In experiments on SrO (Fm-3m), the volume is 17.18 Å³/atom (diffraction).
Task: estimate the r²SCAN result for rock-salt SrO [Fm-3m].
Answer: cell volume per atom 17.2 Å³ per atom

Task: estimate the r2SCAN+rVV10 result for a random solid solution of Ge0.244Pb0.756Se [Fm-3m] (remark: The cell didn't keep the structure that is given, since the atoms of one kind of site moved 0.10 Å together, so its values are those of a distorted form).
Answer: cell volume per atom 27.9 Å³ per atom

Task: estimate the r2SCAN+U result for a random solid solution of Ba5V2.5Co2.5O14 [C2/m].
Answer: cell volume per atom 14.2 Å³ per atom

Task: estimate the r²SCAN result for cubic ordered GaAs0.25P0.75 [P-43m].
Answer: cell volume per atom 20.9 Å³ per atom

Q: What does r²SCAN give for rhombohedral ordered LiTa0.125Nb0.875O3 [R3]?
A: The cell volume per atom is 10.6 Å³ per atom.

Task: estimate the r2SCAN+rVV10 result for PdZr2Se6 [C2/m].
Answer: cell volume per atom 23.8 Å³ per atom

Q: What does r²SCAN give for a random solid solution of Sc0.5Hf0.5B2 [P6/mmm]?
A: The cell volume per atom is 9.9 Å³ per atom.

Q: What does r2SCAN+rVV10 give for a random solid solution of Ru0.25Mo0.75S2 [R3m]?
A: The cell volume per atom is 18.1 Å³ per atom.

Task: estimate the r2SCAN+rVV10 result for a random solid solution of SnSe0.5S0.5 [Pnma].
Answer: cell volume per atom 26.0 Å³ per atom

Task: estimate the r²SCAN result for a random alloy of Ni0.492Ir0.508 [Fm-3m].
Answer: cell volume per atom 12.6 Å³ per atom

Measurements on Ca2Hf7O16 (R-3) find a volume of 12.21 Å³/atom (diffraction).
Q: What does r²SCAN give for rhombohedral Ca2Hf7O16 [R-3]?
A: The cell volume per atom is 12.2 Å³ per atom.

Q: What does r²SCAN give for BaAl2Sb2O7 [R32]?
A: The cell volume per atom is 17.2 Å³ per atom.

Q: What does r²SCAN give for a random solid solution of Cr0.25Co0.75Si [P213]?
A: The cell volume per atom is 11.0 Å³ per atom.

Q: What does r2SCAN+rVV10 give for a random alloy of Pb0.889Mg0.111Se [Fm-3m]?
A: The cell volume per atom is 28.1 Å³ per atom.

Measurements on PdTe (P63/mmc) find a volume of 21.17 Å³/atom (diffraction).
Task: estimate the r²SCAN result for kotulskite (PdTe) [P63/mmc].
Answer: cell volume per atom 21.7 Å³ per atom

Q: What does r2SCAN+rVV10 give for hexagonal Ni2PTe2 [P63/mmc]?
A: The cell volume per atom is 19.6 Å³ per atom.

Experiment gives ZnTa2O6 (Pbcn) a volume of 11.32 Å³/atom (diffraction).
Task: estimate the r²SCAN result for ZnTa2O6 [P42/mnm].
Answer: cell volume per atom 11.5 Å³ per atom

Q: What does r2SCAN+rVV10 give for a random solid solution of B0.133Bi1.867Te3 [R-3m] (remark: The cell didn't keep the structure that is given, since its atoms moved up to 1.2 Å from their sites, so its values are those of a distorted form)?
A: The cell volume per atom is 34.8 Å³ per atom.

Q: What does r²SCAN give for a random solid solution of Cu2Zn0.25Mg0.75SiSe4 [Pmn21]?
A: The cell volume per atom is 21.8 Å³ per atom.

Q: What does r2SCAN+U give for a random solid solution of CaFe0.75Ni0.25Si2O6 [C2/c]?
A: The cell volume per atom is 11.2 Å³ per atom.

Task: estimate the r2SCAN+rVV10 result for monoclinic TaSe3 [P21/m].
Answer: cell volume per atom 21.9 Å³ per atom

Q: What does r²SCAN give for a random solid solution of V1.5Ti1.5B4 [Immm]?
A: The cell volume per atom is 9.0 Å³ per atom.

Q: What does r2SCAN+U give for a random solid solution of SrFe0.5Mo0.5O3 [Pm-3m]?
A: The cell volume per atom is 12.4 Å³ per atom.

Q: What does r²SCAN give for orthorhombic Cu2CdSiSe4 [Pmn21]?
A: The cell volume per atom is 22.4 Å³ per atom.

Task: estimate the r2SCAN+rVV10 result for trigonal CuNb2S4 [P3m1].
Answer: cell volume per atom 17.8 Å³ per atom

Task: estimate the r²SCAN result for a random solid solution of Gd0.75La1.25O3 [Ia-3].
Answer: cell volume per atom 17.4 Å³ per atom

Q: What does r²SCAN give for tetragonal ordered In0.5Ga0.5N [I-42d]?
A: The cell volume per atom is 13.3 Å³ per atom.

Q: What does r2SCAN+rVV10 give for rhombohedral ZrHSeBr [R3m]?
A: The cell volume per atom is 19.1 Å³ per atom.

Q: What does r2SCAN+rVV10 give for a random solid solution of BP0.25N0.75 [P21/m] (remark: The cell didn't keep the structure that is given, since its atoms moved up to 1.9 Å from their sites and it was strained by 19%, so its values are those of a distorted form)?
A: The cell volume per atom is 12.8 Å³ per atom.

When AgCoPO4 (P-1) is measured, the volume is 11.54 Å³/atom (diffraction).
Task: estimate the r2SCAN+U result for AgCoPO4 [P-1].
Answer: cell volume per atom 11.7 Å³ per atom

Task: estimate the r²SCAN result for a random alloy of Y0.25Sc0.75B2 [P6/mmm].
Answer: cell volume per atom 10.6 Å³ per atom

Task: estimate the r2SCAN+rVV10 result for a random alloy of AlSb0.891P0.109 [F-43m].
Answer: cell volume per atom 28.1 Å³ per atom